First-principles data

Ga2InPAs2(100) in I-4m2, tetragonal, 4.0 Å thin film by DFT (PBEsol) => theoretical Eg 1.14 eV
HgCdS2(11-20) in R3m, rhombohedral, 10.5 Å thin film by PBE0@PBE => theoretical Eg 2.42 eV
magnesium silicon nitride(11-20) in R3m, rhombohedral, 6.2 Å thin film by PBE+D3(BJ) => theoretical Eg 1.69 eV; vs experiment: bulk MgSiN2 (Pna21): band gap 5.6 eV (X-ray emission and absorption)
low quartz (silica), (0001) surface plane, 5.5 Å thin film by HSE06@PBE => theoretical Eg 5.31 eV; vs experiment: bulk SiO2 (quartz, P3121): band gap 9.0 eV (approximate)
calcium chloride in R-3m, rhombohedral, free-standing 2D crystal, 5-layer slab by HSE06@PBE => theoretical Eg 7.00 eV; vs experiment: bulk CaCl2 (Pnnm): band gap 10.5 eV (single crystal, XPS and quantum yield)
rutile ZnF2 in P42/mnm, (110) surface, 13.3 Å film by DFT (PBEsol) => theoretical Eg 2.97 eV; vs experiment: bulk ZnF2 (P42/mnm): band gap 7.0 eV
boron nitride in P-6m2, hexagonal, free-standing 2D crystal, 2-layer slab by non-SCC DFTB+LJ (tight binding) => theoretical Eg 3.94 eV; vs experiment: BN (P-6m2): optical gap 6.15 eV (nanostructure, 1 layer, 4 K, deep-UV reflectance contrast)
WSn2 in P6222 by SCAN (remark: doubtful: the gap is so narrow that the bands may be crossed or inverted) => theoretical Eg 0.11 eV